Simulation summary

Compound & Symmetry & System & Functional & Cell volume per atom [A^3/atom] & measured \\
\hline
Hf$_3$GeSi & Cmmm & - & r2SCAN & 18 & - \\
PrEuTiO4 & Pca21 & - & r2SCAN+U & 14 & - \\
Cu$_2$O$_2$(SeO$_4$) & P4$_2$/mcm & - & r2SCAN+rVV10 & 12 & - \\
ZnPdScF7 & C2221 & - & r2SCAN & 13 & - \\
Cs2NiFeO4 & C2 & - & r2SCAN+U & 18 & - \\
SbBSeS3 & P-1 & - & r2SCAN+rVV10 & 23 & - \\
GeMoO$_5$ & P4/nmm & - & r2SCAN+rVV10 & 13 & - \\
MnZr2S4 & Fd-3m & - & r2SCAN & 21 & - \\
NaPdZn & P2/m & - & r2SCAN & 22 & - \\
In$_2$GeTe$_4$ & I4 & - & r2SCAN+rVV10 & 33 & - \\
Sr$_3$ZrO$_5$ & Immm & - & r2SCAN & 16 & - \\
gallium selenide & P2$_1$/c & - & vdW-DF-cx & 22 & GaSe (P63/mmc): volume 24.13 Å³/atom (diffraction) \\
NaIn$_2$Bi & I4/mmm & - & r2SCAN+rVV10 & 27 & - \\
WOI2 & P-1 & - & r2SCAN+rVV10 & 32 & - \\
LaBi$_3$O$_6$ & P$\bar{1}$ & nonmagnetic calculation & r2SCAN+rVV10 & 18 & - \\
HgAu$_2$In$_4$Te$_8$ & P$\bar{4}$2m & - & r2SCAN & 35 & - \\
GaSnF7 & P-1 & - & r2SCAN+U+rVV10 & 12 & - \\
vanadium arsenide & P6$_3$/mmc & - & r2SCAN+rVV10 & 16 & - \\
Ni$_9$Ge & P$\bar{1}$ & - & r2SCAN & 11 & - \\
La2Th2Pu & I4/mmm & - & r2SCAN+rVV10 & 33 & - \\
rutile-type zirconium dioxide & - & - & r2SCAN+rVV10 & 13 & ZrO2 (P21/c): volume 11.72 Å³/atom (diffraction) \\
Ba$_2$O & P3m1 & - & r2SCAN & 34 & - \\
Al2WO5 & P-1 & - & r2SCAN & 11 & - \\
SrCr$_3$Si & R$\bar{3}$m & - & r2SCAN & 20 & - \\
Ag3ScZrTe5 & P-1 & - & r2SCAN+rVV10 & 27 & - \\
MnCo2As & I-4 & - & r2SCAN & 13 & - \\
Sc$_3$HO$_2$S$_2$ & P3m1 & - & r2SCAN+rVV10 & 13 & - \\
Ca3Co2O5 & Pmn21 & - & r2SCAN+U & 13 & - \\
ErZrSbO₅ & C2/m, No. 12 & - & r2SCAN+rVV10 & 13 & - \\
Ti$_6$Sn$_2$O & I4/mmm & - & r2SCAN & 16 & - \\
Ga2B & I4/mmm & - & r2SCAN & 15 & - \\
MgFe$_4$O$_7$ & C2/c & - & HSE06 & 13 & - \\